{"formula": "MoWS₃Se", "sg": "P3m1", "case": "(0001) biaxial strain, ε = +1.6%", "xc": "rev-vdW-DF2", "remark": "doubtful: the gap is so narrow that the bands may be crossed or inverted", "calculated Eg [eV]": 0.1}
{"formula": "Sb₂O₅ (antimony pentoxide)", "sg": "P2₁/c", "case": "at 5 GPa", "measured": "Sb2O5 (phase not stated): band gap 3.0 eV (anodic passive film on the metal)", "xc": "r2SCAN+rVV10", "calculated Eg [eV]": 1.3}
{"formula": "Ca2TiCrO6", "sg": "P4/mmm", "case": "at 4 GPa", "xc": "PBEsol", "calculated Eg [eV]": 0.0}
{"formula": "Tl₂Zn₃CrSe₄", "sg": "P-4m2", "xc": "r²SCAN", "calculated Eg [eV]": 0.0}
{"formula": "BN", "sg": "Fm-3m", "measured": "BN (phase not stated): band gap 6.4 eV (300 K, indirect)", "xc": "r2SCANh", "calculated Eg [eV]": 1.8}
{"formula": "monoclinic hafnium oxide", "measured": "band gap 6.0 eV (monoclinic, approximate)", "xc": "HSE06@PBE", "calculated Eg [eV]": 5.9}
{"formula": "Pd₂LaGe₂", "sg": "I4/mmm", "measured": "band gap 0 eV (a metal, no gap)", "xc": "LDA", "calculated Eg [eV]": 0.0}
{"formula": "zinc blende indium phosphide", "sg": "F-43m", "measured": "band gap 1.29 eV (298 K)", "xc": "GW (G0W0@LDA)", "calculated Eg [eV]": 1.0}
{"formula": "Al₃P₂As", "sg": "P3m1", "xc": "LDA", "calculated Eg [eV]": 1.2}
{"formula": "cubic double perovskite TaBiBa₂O₆", "case": "[001] axis strained uniaxially by +0.75%", "measured": "TaBiBa2O6 (R-3): band gap 3.2 eV (film, 40 nm, optical absorption)", "xc": "HSE06@PBE", "calculated Eg [eV]": 3.9}
{"formula": "ferroelectric orthorhombic zirconia", "measured": "ZrO2 (phase not stated): band gap 5.8 eV", "xc": "PBE", "calculated Eg [eV]": 3.9}
{"formula": "BCT-zinc oxide", "case": "[001] axis strained uniaxially by +2%", "measured": "unstrained ZnO (P63mc): band gap 3.34 eV", "xc": "HSE06@PBE", "calculated Eg [eV]": 2.5}
{"formula": "Zn₃Cd₂S₃Te₂", "sg": "R3m", "case": "(11-20) biaxial strain, ε = +0.5%", "xc": "PBE", "calculated Eg [eV]": 0.0}
{"formula": "Ni₅PtMn₂", "sg": "Cmmm", "case": "[100] axis strained uniaxially by -1%", "xc": "PBEsol", "calculated Eg [eV]": 0.0}
{"formula": "NbBiSr₂O₆", "sg": "Pmm2", "xc": "HSE06@PBE", "calculated Eg [eV]": 2.8}
{"formula": "PbSiO₃ (lead metasilicate)", "sg": "R32", "xc": "PBE", "calculated Eg [eV]": 0.9}
{"formula": "NaSbO₃ (sodium antimonate)", "sg": "R3c", "measured": "NaSbO3 (ilmenite, R-3): band gap 3.6 eV", "xc": "B3LYP", "calculated Eg [eV]": 3.3}
{"formula": "PtRuGeSi", "sg": "P4mm", "xc": "revTPSS", "calculated Eg [eV]": 0.0}
{"formula": "In₅P₂As₂Sb", "sg": "I-4m2", "xc": "r2SCAN+rVV10", "calculated Eg [eV]": 0.2}
{"formula": "Al2SeS", "case": "sheet", "xc": "HSEsol", "calculated Eg [eV]": 2.8}
{"formula": "rock salt sodium hydride", "case": "(001) biaxial strain, ε = +1%", "xc": "HSE06", "calculated Eg [eV]": 4.8}
{"formula": "Mg3As2O8", "sg": "P21/c", "case": "on the lattice of Mg3P2O8", "xc": "mBJ", "calculated Eg [eV]": 6.4}
{"formula": "CoAgAl", "sg": "I4mm", "case": "-0.8% uniaxial strain along [001]", "xc": "rev-vdW-DF2", "calculated Eg [eV]": 0.0}
{"formula": "SrTiO₃ (strontium titanate)", "sg": "Amm2", "case": "[100] axis strained uniaxially by +1.6%", "measured": "unstrained SrTiO3 (cubic perovskite, Pm-3m): band gap 3.2 eV", "xc": "r²SCAN", "calculated Eg [eV]": 2.3}
{"formula": "CeGd₃O₄", "sg": "Amm2", "case": "at 10 GPa", "xc": "HSEsol", "calculated Eg [eV]": 0.0}
{"formula": "SnGeSi₁₄", "sg": "P-42m", "case": "[100] axis strained uniaxially by -1.5%", "xc": "GFN1-xTB (tight binding)", "calculated Eg [eV]": 0.0}
{"formula": "HfNiSi", "sg": "F-43m", "case": "-1.5% biaxial strain in the (001) plane", "xc": "GW (G0W0@PBE)", "calculated Eg [eV]": 1.2}
{"formula": "In₄TeSeS₂", "sg": "Pm", "xc": "PBEsol+SOC", "calculated Eg [eV]": 0.4}
{"formula": "stannite Cu2HgGeS4", "sg": "I-42m", "measured": "Cu2HgGeS4 (high-temperature orthorhombic, Pmn21): band gap 1.6 eV", "xc": "BLYP", "remark": "doubtful: the gap is so narrow that the bands may be crossed or inverted", "calculated Eg [eV]": 0.0}
{"formula": "SnCoAu₂", "sg": "C2/m", "case": "at 0.5 GPa", "xc": "PBEsol", "calculated Eg [eV]": 0.0}
{"formula": "BeZnS2", "sg": "R3m", "case": "+1% biaxial strain in the (0001) plane", "xc": "PBE+U", "calculated Eg [eV]": 3.1}
{"formula": "VF₂ (vanadium(II) fluoride)", "sg": "P4₂/mnm", "case": "(001) biaxial strain, ε = +1%", "xc": "WC+U", "calculated Eg [eV]": 1.7}